Simulation summary

| Formula | Symmetry | Case | Theory | Remark | Highest optical phonon frequency at Γ [cm-1] | lab value |
|---|---|---|---|---|---|---|
| monoclinic Ru₃IrO₈ | P2/m | - | GFN1-xTB (tight binding) | without LO-TO splitting | 586 | - |
| cubic LuYAl₂O₆ | Fm3̄m | - | MACE-MPA-0 (machine-learned potential) | without LO-TO splitting | 882 | - |
| Bi₂Te₃ | - | freestanding sheet | r²SCAN | without LO-TO splitting | 147 | - |
| tetragonal AlGa₂P₃ | I4̄m2 | (001) in-plane biaxial strain of +3% | GGA-PBEsol | without LO-TO splitting | 422 | - |
| monoclinic HfTiI₈ | P2 | - | SevenNet-l3i5+D3(BJ) (machine-learned potential) | without LO-TO splitting | 249 | - |
| Ag2PbPBr | Cmmm | - | PET-OMAD-S (machine-learned potential) | without LO-TO splitting | 309 | - |
| orthorhombic YNbO₄ | Cmmm | - | GGA-PBEsol | without LO-TO splitting | 784 | YNbO4 (M fergusonite (monoclinic), C2/c): highest zone-centre phonon 832 cm⁻¹ (Raman-active modes only, Raman spectroscopy) |
| cubic CsPbF3 | Pm-3m | - | MACE-MPA-0 (machine-learned potential) | without LO-TO splitting | 133 | - |
| Al2AsSb | P-4m2 | - | PET-OMat-S (machine-learned potential) | without LO-TO splitting | 348 | - |
| orthorhombic Ga₃As₂Sb | Imm2 | (100) in-plane biaxial strain of -2% | MACE-MPA-0+D3(BJ) (machine-learned potential) | without LO-TO splitting | 268 | - |
| AlGa3N4 | P3m1 | -2.25% uniaxial strain along [11-20] | GFN1-xTB (tight binding) | without LO-TO splitting | 525 | - |
| tetragonal ZrNbO₄ | P4̄m2 | - | LDA | without LO-TO splitting | 661 | - |
| wurtzite SiGe | - | (0001) in-plane biaxial strain of +2.4% | LDA | without LO-TO splitting | 404 | Si0.5Ge0.5 (diamond-type random alloy, Fd-3m): highest zone-centre phonon 490 cm⁻¹ (film, 300 K, Raman scattering) |
| BN | P-6m2 | +3% biaxial strain in the (0001) plane, other dimensions held | r²SCAN+rVV10 | without LO-TO splitting | 1208 | unstrained BN (hexagonal, AA' stacking, P63/mmc): highest zone-centre phonon 1367 cm⁻¹ (infrared spectroscopy) |
| Si2N2O | Cmc21 | -1% biaxial strain in the (010) plane | PET-OMat-S (machine-learned potential) | without LO-TO splitting | 1064 | - |
| orthorhombic BC₂N | P222₁ | (010) in-plane biaxial strain of -2.4% | GGA-PBEsol | without LO-TO splitting | 1290 | - |
| GaBPSb | P3m1 | +1.6% biaxial strain in the (10-10) plane, other dimensions held | PET-MAD-S 1.6 (machine-learned potential) | without LO-TO splitting | 646 | - |
| tetragonal Pt₂Si | - | (110) in-plane biaxial strain of +0.8% | GGA-PBE | without LO-TO splitting | 310 | - |
| trigonal Al₂AsBi | P3m1 | - | r²SCAN | without LO-TO splitting | 360 | - |
| SnSi7 | P-43m | -0.5% biaxial strain in the (001) plane | MACE-MPA-0 (machine-learned potential) | without LO-TO splitting | 422 | - |
| rhombohedral ZnSnN₂ | R3̄m | in the ZnGeN₂ lattice | GGA-PBE | without LO-TO splitting | 656 | - |
| InSbSe2Te | R3m | -2% biaxial strain in the (0001) plane | MACE-MPA-0+D3(BJ) (machine-learned potential) | without LO-TO splitting | 206 | - |
| orthorhombic SbTaO₄ | Pmn2₁ | - | SevenNet-l3i5 (machine-learned potential) | without LO-TO splitting | 727 | - |
| Ru | - | (0001) biaxial strain, ε_∥ = +2%, ε_⊥ = 0 | GFN1-xTB (tight binding) | without LO-TO splitting | 183 | - |